LaAuGe (space group P6_3mc, no. 186) by PBE → lattice constant a 4.539 Å, lattice constant c 8.105 Å [measured: a = 4.462, c = 8.161 Å (diffraction)]
Pb2GeSi5 (space group Cmm2, no. 35) by r2SCAN → lattice constant a 8.160 Å, lattice constant b 8.194 Å, lattice constant c 5.907 Å
HfTi3O8 (space group Cm, no. 8), Nb_Ti (site 1 of 3), dopant: Nb, 16.7% by PBE → lattice constant a 10.68 Å, lattice constant b 3.906 Å, lattice constant c 7.758 Å, mean distance from the doped site to its 6 nearest neighbours 1.998 Å, change in volume per atom 1.744 %
theta-Al2Cu (space group I4/mcm, no. 140) by r2SCAN → lattice constant a 5.987 Å, lattice constant c 4.813 Å [measured: a = 6.063, c = 4.872 Å (CuAl2 type (tI12))]
GaAlN2 (space group P3m1, no. 156), O_N (next to 4 Al), dopant: O, 25% by PBEsol → lattice constant a 3.163 Å, lattice constant c 10.42 Å, mean distance from the doped site to its 4 nearest neighbours 1.981 Å, change in volume per atom 3.409 %
Ta2Nb2AsP3 (space group C2, no. 5) by LDA → lattice constant a 4.711 Å, lattice constant b 11.32 Å, lattice constant c 4.711 Å
Pb3CdSn2Te6 (space group Cmmm) by PBEsol → lattice constant a 6.341 Å, lattice constant b 18.89 Å, lattice constant c 6.336 Å, density 7.602 g/cm³, mean distance to the nearest neighbour 3.097 Å, mean distance from Te to its 6 nearest neighbours 3.163 Å
CdCl2-type NiI2 (space group R-3m, no. 166) by rev-vdW-DF2 → lattice constant a 3.922 Å, lattice constant c 18.94 Å [measured: a = 3.9 Å (rhombohedral layered, hexagonal setting, XRD)]
Ga2AlP3 (space group Imm2, no. 44) by PBEsol → lattice constant a 3.856 Å, lattice constant b 11.56 Å, lattice constant c 5.444 Å, density 3.550 g/cm³, mean distance to the nearest neighbour 2.356 Å, shortest distance between two atoms 2.355 Å
CoFe (space group Amm2, no. 38) by PBE → lattice constant a 2.830 Å, lattice constant b 4.017 Å, lattice constant c 12.05 Å, density 8.350 g/cm³, mean distance to the nearest neighbour 2.436 Å, shortest distance between two atoms 2.428 Å [measured: CoFe (phase not stated): density = 8.3 g/cm³ (Permendur, nominal 50% Co)]
Zn2SSe (space group Pmc2_1, no. 26) by PBEsol → lattice constant a 3.881 Å, lattice constant b 6.723 Å, lattice constant c 6.373 Å, density 4.830 g/cm³, mean distance to the nearest neighbour 2.352 Å, mean distance from S to its 4 nearest neighbours 2.330 Å
WMo3SeTe7 (space group P3m1), As substituting for Te (site 5 of 7), 1 in 28 by r2SCAN+rVV10 → lattice constant a 3.505 Å, lattice constant c 27.99 Å, mean distance from the doped site to its 3 nearest neighbours 2.528 Å, change in volume per atom -0.717 %
Na2FeO4 (space group Cmcm), Mg substituting for Na (6-fold site), 25% Mg by PBE → lattice constant a 5.632 Å, lattice constant b 9.023 Å, lattice constant c 7.113 Å, mean distance from the doped site to its 6 nearest neighbours 2.117 Å, change in volume per atom -9.153 %
BiSb3S3Te3 (space group Cm, no. 8) by PBE+D3(BJ) → lattice constant a 19.17 Å, lattice constant b 4.104 Å, lattice constant c 7.075 Å, density 6.337 g/cm³, mean distance to the nearest neighbour 2.848 Å, β of the conventional cell 97.48 °
Mo by PBE → lattice constant a 3.158 Å [measured: a = 3.14 Å (bcc, 293 K)]
stishovite (SiO2), N_O, 12.5% N-doped, under +1% (001) epitaxial strain by PBEsol → lattice constant a 4.236 Å, mean distance from the doped site to its 3 nearest neighbours 1.813 Å, change in volume per atom 1.050 %
WMoTe4 (space group P-6m2), Nb substituting for W, 1 in 4 by rev-vdW-DF2 → lattice constant a 3.551 Å, lattice constant c 14.00 Å, mean distance from the doped site to its 6 nearest neighbours 2.786 Å, change in volume per atom 0.352 %
Ni3Ag3Sn2 (space group P-4m2, no. 115) by PBE → lattice constant a 4.320 Å, lattice constant c 6.837 Å
Zr3GeO8 (space group Cmmm, no. 65), N_O (site 2 of 3), 1 in every 16 substituted by PBEsol → lattice constant a 6.704 Å, lattice constant b 6.772 Å, lattice constant c 6.340 Å, mean distance from the doped site to its 3 nearest neighbours 2.109 Å, change in volume per atom 0.966 %
Nb3AlC2 (space group P6_3/mmc, no. 194) by PBE → lattice constant a 3.123 Å, lattice constant c 19.19 Å
HfSi2 (space group Fddd, no. 70) by PBE → lattice constant a 5.058 Å, lattice constant b 8.631 Å, lattice constant c 8.921 Å, density 8.003 g/cm³, mean distance to the nearest neighbour 2.642 Å, mean distance from Hf to its 10 nearest neighbours 2.816 Å [measured: HfSi2 (orthorhombic, Cmcm): density = 8.03 g/cm³ (theoretical (X-ray) density)]
Ti3MoSi4 (space group Pmmm), under -1.5% of biaxial strain in the (010) plane (on the ordered crystal's own axes) by PBEsol → lattice constant a 3.440 Å, lattice constant b 4.400 Å, lattice constant c 7.399 Å
Ni3CuAl4 (space group R-3m, no. 166) by PBEsol → lattice constant a 4.077 Å, lattice constant c 19.99 Å
TaMoSe4 (space group P-3m1, no. 164) by rev-vdW-DF2 → lattice constant a 3.377 Å, lattice constant c 25.89 Å
W2MoSi6 (space group C222) by PBEsol → lattice constant a 4.580 Å, lattice constant b 7.941 Å, lattice constant c 6.597 Å, density 8.751 g/cm³, mean distance to the nearest neighbour 2.557 Å, shortest distance between two atoms 2.551 Å
1T-PdTe2 by PBEsol → lattice constant a 4.035 Å, lattice constant c 5.087 Å [measured: a = 4.037, c = 5.132 Å (merenskyite)]
ZrO2 (space group P-3m1, no. 164) by r2SCAN+D3(BJ) → lattice constant a 3.265 Å, lattice constant c 4.572 Å
RhCo3Si4 (space group R3), Ir substituting for Rh, under +1.6% of biaxial strain in the (0001) plane ({111} on the underlying cubic axes), 1 in 4 by PBE → lattice constant a 6.471 Å, lattice constant c 7.775 Å, mean distance from the doped site to its 13 nearest neighbours 2.633 Å, change in volume per atom 0.105 %
Rb2ClBr (space group P4/mmm, no. 123) by PBE → lattice constant a 4.856 Å, lattice constant c 6.868 Å, density 2.935 g/cm³, mean distance to the nearest neighbour 3.434 Å, mean distance from Rb to its 6 nearest neighbours 3.434 Å
alpha-TiCl3 (space group R-3, no. 148) by r2SCAN+D3(BJ) (remark: doubtful: the run may have ended in a false, metastable or unconverged electronic or spin state) → lattice constant a 5.968 Å, lattice constant c 17.45 Å, density 2.855 g/cm³ [measured: a = 6.158 Å (α, 298 K), density = 2.71 g/cm³ (α, X-ray diffraction)]
cristobalite-type BPO4 by r2SCAN → lattice constant a 4.351 Å, lattice constant c 6.659 Å [measured: a = 4.338, c = 6.651 Å (tetragonal, ordered low-cristobalite superstructure, 293 K, powder X-ray diffraction with LaB6 standard)]
NbWS2Se2 (space group P-6m2, no. 187), Sb_W, dopant: Sb, 11.1% by PBE+D3(BJ) → lattice constant a 3.317 Å, lattice constant c 12.21 Å, mean distance from the doped site to its 6 nearest neighbours 2.686 Å, change in volume per atom 1.149 %